Calculated properties

| compound | symmetry | system | lab value | theory | calculated G₀W₀ quasiparticle gap to which the spectrum is aligned [eV] |
|---|---|---|---|---|---|
| spinel magnesium scandium selenide | - | gap: G0W0, wavelength: 480, thickness: 500 | band gap 2.3 eV (powder, optical absorption) | G0W0@r2SCAN | 2.71 |
| Ca₃P₃N₇ | P2/c | gap: G0W0, wavelength: 589, thickness: 500 | - | G0W0@r2SCAN | 5.46 |
| K2MgCdBr6 | Pmn21 | gap: G0W0, wavelength: 589, thickness: 500 | - | G0W0@r2SCAN | 5.68 |
| Rb2Li2SnO4 | P-1 | gap: G0W0, wavelength: 589, thickness: 500 | - | G0W0@r2SCAN | 5.29 |
| TiZrLi₄O₆ | C2 | gap: G0W0, wavelength: 589, thickness: 500 | - | G0W0@r2SCAN | 5.23 |
| spinel magnesium indium selenide | - | gap: G0W0, wavelength: 589, thickness: 500 | - | G0W0@r2SCAN | 2.08 |
| Th₂YSiN₅ | P4/ncc | gap: G0W0, wavelength: 589, thickness: 500 | - | G0W0@r2SCAN | 2.99 |
| sodium tetraselenophosphate | P-42₁c | gap: G0W0, wavelength: 365, thickness: 500 | - | G0W0@r2SCAN | 2.98 |